Computed values

PBEsol predicts that tetragonal ordered In₀.₅Ga₀.₅As in P4/mmm, No. 123 has an electronic density of states near the Fermi level (within about 0.4 eV) of 0.538 states/eV per atom. PET-OMat-S (machine-learned potential) gives CuCo3Au3In3 in P3m1 a Voigt–Reuss–Hill shear modulus of 18.32 GPa, a VRH Young's modulus of 51.77 GPa, an elastic stiffness c11 of 135.1 GPa, an elastic stiffness c12 of 110.3 GPa, an elastic stiffness c13 of 57.55 GPa and an elastic stiffness c33 of 173.7 GPa. PET-OMat-S+D3(BJ) (machine-learned potential) predicts that rhombohedral HgIn₄As₄Se in R3m, No. 160 has a formation energy of -0.2 eV atom⁻¹. HSE06 gives β-cristobalite SiO₂ in I-42d, No. 122 (+2.4% biaxial strain parallel to (100), zero out-of-plane strain) (remark: doubtful: two programs disagree under PBEsol) a harmonic mean of the directional hole effective masses of 2.122 m_e. r²SCAN+D3(BJ) gives triclinic C₈H₆BrN₃O₂ in P-1, No. 2 (at 1 GPa) (remark: without LO-TO splitting) an ω_max(Γ) of 3195 cm^-1. HSE06+D3(BJ) gives C2H8FN4O4P in Cc (at 4.5 GPa) a calculated bandgap energy of 6.5 eV. PBEsol predicts that orthorhombic PtSn₄ in Ccce, No. 68 ([100] axis strained uniaxially by +1%) has an average volume per atom of 24 Å³ per atom. In the lab, unstrained PtSn4 (Ccce) shows a volume of 23.39 Å³/atom (diffraction). r²SCAN predicts that Ga2B2NP3 in P3m1 has a formation energy of 0.1 eV atom⁻¹. PET-OMat-S (machine-learned potential) predicts that rhombohedral Zr₂AuIn₃ in R-3m, No. 166 (remark: without LO-TO splitting) has an ω_max(Γ) of 253 cm^-1. r²SCAN gives 2H-ScCuO2 in P63/mmc (+1.5% uniaxial strain along [0001], other dimensions held) a calculated bandgap energy of 2.6 eV. Experimentally, unstrained ScCuO2 (phase not stated) has an optical gap of 3.3 eV. SevenNet-l3i5 (machine-learned potential) predicts that Zr2CoAs2 in P63/mmc has a bulk elastic modulus of 152 GPa. LDA predicts that cubic Zn₂Gd in Fd-3m, No. 227 has an electronic density of states near the Fermi level (within about 0.2 eV) of 0.667 states/eV per atom and a largest local spin magnetic moment μ_spin of 6.898 Bohr magnetons. HSE06 gives W3Co2Al3 in P-62m (+1.2% biaxial strain in the (11-20) plane) an average volume per atom of 14 Å³ per atom. HSE06 gives tetragonal MgHgZn₂O₄ in I-42m, No. 121 a CBM effective mass of 0.24 m_e. MACE-MPA-0 (machine-learned potential) gives orthorhombic BaIn₂ in Imma, No. 74 an average volume per atom of 33 Å³ per atom. r²SCAN gives orthorhombic Cl in Cmce, No. 64 (at 1.5 GPa) (remark: doubtful) a harmonic mean of the directional hole effective masses of 5.078 m_e. PET-MAD-S 1.6+D3(BJ) (machine-learned potential) predicts that monoclinic C₂₈H₁₆N₂ in C2/c, No. 15 (at 6 GPa) (remark: without LO-TO splitting) has an ω_max(Γ) of 3258 cm^-1. PBEsol gives monoclinic KInAs in C2/m, No. 12 a mean bond length between the K site and its 3 nearest neighbours of 3.285 Å. PET-OMat-S (machine-learned potential) predicts that monoclinic CrRu₂ in C2/m, No. 12 has a Voigt–Reuss–Hill shear modulus of 122.9 GPa, a VRH Young's modulus of 318.8 GPa, a VRH Poisson's ratio of 0.297, a polycrystalline longitudinal sound velocity of 6.305 km/s, a transverse sound velocity v_t of the polycrystalline aggregate of 3.390 km/s and a θ_D^el of 477.4 K. PBEsol gives chalcopyrite MgSiN2 in I-42d (+2.4% biaxial strain in the (001) plane) a total (electronic + ionic) dielectric constant of 10. Experiment gives unstrained MgSiN2 (Pna21) a static permittivity of 9.5 (powder). TM predicts that MnFe3Si4 in R3 (remark: doubtful: it includes the strain energy of another functional's geometry) has a formation energy of -0.6 eV atom⁻¹. r²SCAN predicts that LaCo2P in Cmmm (spins alternating (100) planes) has an electronic density of states near the Fermi level (within about 0.4 eV) of 0.651 states/eV per atom and a largest local spin magnetic moment μ_spin of 0.737 Bohr magnetons. HSE06 predicts that rhombohedral Ga₇P₆Sb in R3m, No. 160 (remark: doubtful: it includes the strain energy of another functional's geometry) has a formation energy of -0.4 eV atom⁻¹. WC predicts that LiLa2FeO6 in R-3 (+1.5% uniaxial strain along [0001], other dimensions held) (remark: not the ground state) has a largest local spin magnetic moment μ_spin of 2.296 Bohr magnetons. PBEsol gives monoclinic Ag₂NiCu₂Al₅ in Cm, No. 8 an average volume per atom of 15 Å³ per atom. r²SCAN predicts that LaYAl2O6 in Imm2 has a maximum distance from La to its first-shell neighbors of 2.956 Å. r²SCAN gives triclinic Au₂CuAsO₄ in P1, No. 1 a calculated direct band gap of 0.610 eV. r²SCAN+D3(BJ) predicts that skippenite (Bi₂Se₂Te) in R-3m, No. 166 has an average volume per atom of 31 Å³ per atom. In experiments on it, the volume is 29.43 Å³/atom (diffraction). rSCAN predicts that MgBe3Se4 in P-43m (-1.5% biaxial strain in the (001) plane) has a calculated bandgap energy of 3.1 eV. PBEsol+D3(BJ) predicts that monoclinic C₁₈H₁₀Cl₂N₂ in P2₁/c, No. 14 has a calculated bandgap energy of 2.1 eV. BEEF-vdW gives Fe6GaAl5 in Cmmm (spins ferromagnetic) an electronic density of states near the Fermi level (within about 0.4 eV) of 1.145 states/eV per atom, a degree of spin polarisation around E_F of -62.88 % and a largest local spin magnetic moment μ_spin of 1.118 Bohr magnetons. PBEsol gives SrFe2O6 in P63/mcm (remark: not the ground state) a Voigt–Reuss–Hill shear modulus of 45.01 GPa, a VRH Young's modulus of 119.2 GPa, an elastic stiffness c11 of 205.8 GPa, an elastic stiffness c12 of 106.6 GPa, an elastic stiffness c13 of 70.97 GPa and an elastic stiffness c33 of 141.7 GPa.